Calculated properties

- ordered Sn$_{0.25}$Ge$_{0.5}$Si$_{0.25}$Se$_{2}$ in P2: DFT-HSE06 calculated widest gap near the Fermi level 2.599 eV, calculated gap between filled and empty levels 2.599 eV
- (100) Co$_{2}$NiAl surface in I-4m2, film thickness 5.4 Å: DFT-r2SCAN (remark: doubtful: it includes the strain energy of another functional's geometry) surface energy 2.22 J/m²
- La$_{2}$Cu$_{3}$AuAs$_{4}$ in C222, phosphorus on the arsenic site (PAs) (site 3 of 3), 1-in-12 replacement: DFT-r2SCAN substitution energy -0.12 eV
- (101) Ni$_{3}$AuZn$_{2}$ surface in P4/mmm, film thickness 8.0 Å: rMS-RPBEl (remark: doubtful: it includes the strain energy of another functional's geometry) surface energy 1.67 J/m²
- Br6Rb2W in Fm-3m: DFT-PBEsol volume 30.7 Å³ per atom [experiment: volume = 32.06 Å³/atom (diffraction)]
- Sr5O4 in I4/m, (100) surface, 8.2 Å film: DFT-HSE06 (remark: doubtful: it includes the strain energy of another functional's geometry) surface energy 0.57 J/m²
- Hf2S3Se in Pm, sheet, 1 layer: HISS+SOC calculated band gap 1.97 eV
- (100) UOS surface in P4/nmm, film thickness 5.6 Å: DFT-PBEsol mean distance to the nearest neighbour 2.379 Å, distance between the film's outermost nuclei 5.286 Å, shortest distance between two atoms 2.108 Å